First-principles data

Within r²SCAN, ordered LiLuS0.5Te1.5 (#5) (remark: without LO-TO splitting) is found to have a highest zone-center phonon frequency of 301 cm-1.
Within SevenNet-l3i5+D3(BJ) (machine-learned potential), CsH2I (#59) (remark: without LO-TO splitting) is found to have a highest zone-center phonon frequency of 4340 cm-1.
Within GGA-PBEsol, AlB3N4 (#215) (under uniaxial strain of +1.5% in the [111] direction) (remark: without LO-TO splitting) is found to have a highest zone-center phonon frequency of 1010 cm-1.
β-V2O5 (+2.4% biaxial strain in (001), no Poisson relaxation) was studied in PET-OMAD-S+D3(BJ) (machine-learned potential) (remark: without LO-TO splitting), where its highest zone-center phonon frequency equals 1072 cm-1. As measured, unstrained V2O5 (P21/m) has a highest zone-centre phonon of 1017 cm⁻¹ (powder, Raman spectroscopy).